Computed values

WSn3O8 in Immm | PET-OMat-S (machine-learned potential) | elastic Debye temperature: 471.3 K
lanthanum monoiodide in P6_3/mmc | r²SCAN+rVV10 | volume: 32.8 Å³ per atom [experimental value: volume 32.46 Å³/atom (diffraction)]
ω-Zr in P6/mmm, (0001) surface, 8.3 Å film | AM05 (remark: doubtful: it includes the strain energy of another functional's geometry) | surface energy: 2.32 J/m² [experimental value: Zr (α (hcp), P63/mmc): mean surface energy 1.9 J/m²]
Cd2SSe in P3m1 | DFT-PBEsol | calculated widest gap near the Fermi level: 0.658 eV | calculated gap between filled and empty levels: 0.658 eV
alpha-gallium(III) oxide, (0001) face, 6.7 Å thick | DFT-PBEsol | surface energy: 1.02 J/m²
platinum ditelluride, point defect In_Pt in a sheet, 8.33% In doping | DFT-PBE | height between the outermost atoms: 3.070 Å | mean distance from the doped site to its 6 nearest neighbours: 2.967 Å | change in area per atom: -0.471 %
trigonal Te in P3121, (0001) surface, 9.9 Å film | DFT-PBE | surface energy: 0.34 J/m²
tantalum disilicide, (0001)-oriented film, ~11 Å thick, outermost Ta replaced by Ti | DFT-PBE | work function: 3.92 eV
SbBiSeTe2 in R3m, sheet, 2 layers | HSE06@PBE | calculated smallest direct gap: 0.733 eV
SnSiGe2 in P3m1, point defect V_Ge⁰ (next to 3 Ge and 1 Sn), calculated in a cell of 36 atoms | DFT (LDA) | density of states within about 0.4 eV of the Fermi level: 0.179 states/eV per atom
LiAg2 in P-3m1, (0001) surface, 6.8 Å film | rSCAN | calculated band gap: 0.00 eV
TiVHf2Si4 in Pm, point defect W_V, site fraction 1/4 | PET-OMat-S (machine-learned potential) | substitution energy: 0.63 eV